Computed values

We ran rigid-ion Morse (force field) on ZrTiO₄ [P-4m2] (external pressure of 8 GPa) and found that its mean atomic volume is 11 Å^3/atom.

When CuAu-type InGaP₂ (+3% (001) biaxial strain) is calculated with PET-OMat-S (machine-learned potential), the mean atomic volume is 24 Å^3/atom.

We ran DFT (PBEsol) on BScN₂ [P-4m2] and found that its mean atomic volume is 10 Å^3/atom.

When 2H-AlN (+0.75% (0001) biaxial strain) is calculated with PBE+D4, the mean atomic volume is 10 Å^3/atom. As measured, unstrained AlN (P63mc) has a volume of 10.43 Å³/atom (diffraction).

When ZrSi [P6₃/mmc] is calculated with DFT (PBEsol), the mean atomic volume is 20 Å^3/atom. Measurements on ZrSi (Cmcm) find a volume of 17.49 Å³/atom (diffraction).

When TiO2-II [Pbcn] (+1% biaxial strain in the (010) plane) is calculated with DFT (PBEsol), the mean atomic volume is 10 Å^3/atom. Experiment gives unstrained TiO2 (P42/mnm) a volume of 10.41 Å³/atom (diffraction).

When Sr₂NbHfO₆ [P4/mmm] is calculated with MACE-MPA-0 (machine-learned potential), the mean atomic volume is 14 Å^3/atom.

When ZrTiVN [P-6m2] is calculated with vdW-DF2, the mean atomic volume is 15 Å^3/atom.